First-principles data

| compound | symmetry | system | theory | remark | result | measured |
|---|---|---|---|---|---|---|
| BC2N | P2221 | O substituting for N, under -0.8% of biaxial strain in the (010) plane, 1 in 8 | DFT-PBEsol | - | cell parameter a 3.553 Å; b lattice parameter 3.673 Å; cell length c 3.559 Å; average nearest-neighbor distance at the 4-coordinate dopant site 1.712 Å; volume change per atom 0.933 % | - |
| InN3ScY | - | (010)-oriented slab, thickness: approx. 7 Å, indexing: ordered cell, substitution: Al for outermost Y | hybrid DFT (HSE06) | - | calculated direct gap Eg,dir 1.907 eV | - |
| Al2BeNi3 | Cmmm | - | MACE-MPA-0 (machine-learned potential) | - | formation energy -0.6 eV atom⁻¹ | - |
| ScTaO4 (scandium tantalate) | P-1 | (010) facet, 5.1 Å thick | DFT-PBEsol | - | ionization energy 3.9 eV | - |
| Cr | Im-3m | (110) surface, 16.1 Å film | RPBE | doubtful | work function Φ 4.4 eV | Cr (Im-3m): work function 4.4 eV (photoelectric) |
| Pd (palladium) | - | - | EAM (force field) | - | bulk modulus K 195 GPa | bulk modulus 180.8 GPa (fcc) |
| Ge2MoSi4W2 | Imm2 | (010) facet, 4.9 Å thick | DFT-PBE | - | mean NN distance 2.504 Å; distance between the top and bottom atomic planes of the slab 3.663 Å; shortest interatomic distance 2.412 Å | - |
| calcite CaCO3 | R-3c | - | DFT-PBEsol | - | cell volume per atom 12 A^3/atom | volume 12.29 Å³/atom (298 K, diffraction) |
| In4SSe2Te | P3m1 | Sb(Se) (site 2 of 2), substituted fraction x = 1/8 | PBE+D3(BJ) | - | cell parameter a 4.120 Å; cell length c 16.39 Å; average nearest-neighbor distance at the 3-coordinate dopant site 2.773 Å; volume change per atom 0.739 % | - |
| SnSiO4 | P21212 | (010) surface, 9.8 Å film | DFT (LDA) | - | ionization energy 7.4 eV | - |
| As2C2Te | P-3m1 | - | rSCAN | - | D(E) averaged from about 0.4 eV below to about 0.4 eV above EF 0.225 states/eV per atom | - |
| Ru2CoNi | Pmmm | - | RPBE | - | D(E) averaged from about 0.4 eV below to about 0.4 eV above EF 1.304 states/eV per atom; spin polarization P close to the Fermi level -7.25 %; largest atomic spin magnetic moment 1.010 μB | - |
| C | Fd-3m | (111) surface, 16.5 Å film, hydrogen-capped | PBE0@PBE | - | calculated direct gap Eg,dir 3.885 eV | bulk C (diamond, Fd-3m): smallest direct gap 7.4 eV (300 K) |
| BiSbTe3 | - | Bi(Sb)× in a sheet, 20-atom simulation cell | r2SCAN+rVV10 | - | ionization energy 5.4 eV | - |
| AlAs2In5P4 | P3m1 | Sn(As) (next to 4 In), substituted fraction x = 1/8 | HSE06+D3(BJ) | - | calculated maximum gap around the Fermi energy 0.246 eV; calculated E_LUMO − E_HOMO 0.000 eV | - |
| CoNiCu2 | Cm | - | DFT-PBE | - | D(E) averaged from about 0.4 eV below to about 0.4 eV above EF 1.006 states/eV per atom; spin polarization P close to the Fermi level -61.31 %; largest atomic spin magnetic moment 1.713 μB | - |